formula & symmetry & system & method & result & lab value \\
\hline
Ba$_{4}$Ti$_{3}$O$_{10}$ & I4/mmm, #139 & in the unit cell of Ba$_{4}$Ge$_{3}$O$_{10}$ & DFT-r2SCAN & computed VBM–CBM gap 2.28 eV & - \\
PbSnTe$_{2}$ & P4/mmm, #123 & -2.25% (001) biaxial strain & N12-SX & computed minimum direct band gap 0.200 eV & - \\
CuFeO$_{2}$ (cuprous ferrite) & C2/m, #12 & - & DFT-PBEsol & D(E) averaged from about 0.4 eV below to about 0.4 eV above E$_{F}$ 0.667 states/eV per atom; highest spin moment of any atom 3.469 μ_B & ordered moment = 4.17 μB (for Fe, 4 K, neutron powder diffraction) \\
PdHg2Zn2 & R-3m & - & MVS & reflectance (589 nm) 60.90 %; real part of the complex refractive index at 589 nm 2.249; optical constant k at λ = 589 nm 3.529; real part of the complex refractive index at 193 nm 0.644; optical constant k at λ = 193 nm 1.729 & - \\
ordered In$_{0.75}$Ga$_{0.25}$P$_{0.75}$Sb$_{0.25}$ & Cm, #8 & uniaxial strain ε = -1.5% along [010] & DFT-HSE06 & computed minimum direct band gap 0.184 eV & - \\
ordered Mo$_{0.5}$W$_{0.5}$Ir$_{2}$In & P4/mmm, #123 & - & PET-OMat-S (machine-learned potential) & ΔE$_{f}$ -0.20 eV atom⁻¹ & - \\
SbInPAs & R3m, #160 & under 2 GPa & DFT (LDA) & D(E) averaged from about 0.2 eV below to about 0.2 eV above E$_{F}$ 0.209 states/eV per atom; average Fermi velocity 5.123 10⁵ m/s & - \\
rock-salt gallium arsenide & Fm$\bar{3}$m, #225 & in the unit cell of GaP & DFT-HSE06 & computed VBM–CBM gap 0.00 eV & unstrained GaAs (cubic, F-43m): band gap = 1.42 eV (direct) \\
WSSe & R3m, #160 & - & rev-vdW-DF2 & energy per atom referenced to the P3m1-ordered phase with 13% unlike pairs -4.432 meV atom⁻¹ & - \\
CoPtSi$_{2}$ & P2$_{1}$, #4 & - & MACE-MPA-0 (machine-learned potential) & average volume per atom 12.7 Å3/atom & - \\
CaVS$_{3}$ & Cmc2$_{1}$, #36 & - & SevenNet-0 (machine-learned potential) & lowest ω$_{opt}$(Γ) (< 0 if imaginary) -89.47 cm^-1 & - \\
RhCo3Al4 & P4/mmm & +2.25% uniaxial strain along [001], other dimensions held & DFT-r2SCAN & average nearest-neighbor distance 2.487 angstrom; shortest Rh–neighbor distance in the first coordination shell 2.568 angstrom; first-shell Rh bond distance (max.) 2.991 angstrom & - \\